Simulation summary

GFN1-xTB (tight binding) run on AsGa3InP3 (space group Pm, no. 6) finished: elastic Debye temperature = 323.2 K
DFT (PBEsol) run on BaCsH6Ir (space group F-43m, no. 216), (1 1 0)-oriented surface, film 11.7 angstroms in thickness finished: electron affinity = 1.5 eV
HISS run on Pt3SeS5, sheet finished: computed widest gap near the Fermi level = 2.916 eV, computed gap between filled and empty levels = 2.916 eV
r2SCAN+rVV10 run on BaPd3Ge (space group Imma), Si substituting for Ge, 1 in 6 finished: substitution energy = -0.3 eV
DFT (PBEsol) run on Zr3Ti3GeSi2 (space group P-62m) finished: lowest optical phonon at the zone centre (negative if imaginary) = 146.0 cm⁻¹
MACE-MPA-0 (machine-learned potential) run on rock salt CdS (space group Fm-3m, no. 225) finished: volume = 21 Å³ per atom [expt.: CdS (F-43m): volume = 24.81 Å³/atom (diffraction)]
HSE06 hybrid DFT run on BeHgS3Zn (space group Imm2, no. 44), (1 0 0)-oriented surface, film 7.4 angstroms in thickness finished: surface energy = 0.3 J/m²
DFT (PBEsol) run on V8W (space group I4/mmm), (101) surface, 11.3 Å film finished: surface energy = 2.9 J/m²
HSE06 hybrid DFT run on Co6Ga5Hf (space group Cmmm, no. 65), (0 1 0)-oriented surface, film 6.1 angstroms in thickness finished: density of states within about 0.2 eV of the Fermi level = 0.268 states/eV per atom, spin polarisation near the Fermi level = 27.02 %, largest spin moment on one atom = 1.819 μB
r2SCAN meta-GGA run on BaO6RuV (space group P312, no. 149), (11-20)-oriented surface, film 10.2 angstroms in thickness (remark: not the ground state) finished: electron affinity = 4.8 eV
DFT (PBEsol) run on CuPt4 (space group I4/m, no. 87), (1 1 0)-oriented surface, film 12.9 angstroms in thickness finished: computed band gap = 0.0 eV
vdW-DF2 run on MgO6RhSr2 (space group I4/m, no. 87), neutral vacant Sr site (Va_Sr), 30-atom simulation cell (remark: not the ground state) finished: density of states within about 0.4 eV of the Fermi level = 0.711 states/eV per atom, spin polarisation near the Fermi level = -0.34 %, net spin moment of the cell = 3.691 μB, largest spin moment on one atom = 1.046 μB
HSE06 hybrid DFT run on C4Mo2TiZr (space group C2/m, no. 12), (0 1 0)-oriented surface, film 6.2 angstroms in thickness finished: density of states within about 0.2 eV of the Fermi level = 0.365 states/eV per atom
HSEsol run on MgBrAt (space group C2/m) finished: computed smallest direct gap = 3.476 eV
r2SCAN meta-GGA run on NiBiO4 (space group I41md), (100) surface, 10.0 Å film finished: electron affinity = 6.8 eV
HSE12s run on Pt7Ag5 (space group P2/m), (100) surface, 17.8 Å film finished: computed band gap = 0.0 eV
HSE06 hybrid DFT run on GaNbZr (space group P4/nmm, no. 129), (1 0 0)-oriented surface, film 7.6 angstroms in thickness finished: work function = 3.6 eV
HSE06 hybrid DFT run on ZnAl2Se4 (space group I-42m), (101) surface, 14.6 Å film finished: surface energy = 0.5 J/m²
HSE06 hybrid DFT run on C2HfNTi2 (space group P3m1, no. 156), (11-20)-oriented surface, film 6.2 angstroms in thickness finished: density of states within about 0.2 eV of the Fermi level = 0.398 states/eV per atom
PET-OMat-S (machine-learned potential) run on Bi6CeLa2Sn3 (space group C2/m, no. 12) finished: shear modulus (Hill average) = 18.21 GPa, Young's modulus (Hill average) = 49.01 GPa, highest zone-centre vibration of the computed cell = 111.8 cm⁻¹, energy of mixing from LaSnBi2 and CeSnBi2 in the P4/mmm structure = -0.442 meV/atom, Poisson's ratio (Hill average) = 0.345, longitudinal speed of sound in a polycrystal = 2.870 km/s
r2SCAN meta-GGA run on O7Ti2V2 (space group P-1, no. 2) (remark: doubtful) finished: hole mass (harmonic mean over directions) = 2.114 m_e
DFT (PBEsol) run on CdGaInSe2Te2 (space group C2, no. 5) finished: hole mass (harmonic mean over directions) = 0.195 m_e
PET-OMAD-S (machine-learned potential) run on Ge3MoSi3W2 (space group I4mm, no. 107) finished: bulk modulus = 194 GPa
r2SCAN meta-GGA run on Ti3Nb3Al10 (space group Cmmm), Zr substituting for Nb (next to 12 Al), 1 in 6 finished: lattice constant a = 7.855 Å, lattice constant b = 16.71 Å, lattice constant c = 3.930 Å, mean distance from the doped site to its 12 nearest neighbours = 2.882 Å, change in volume per atom = 1.110 %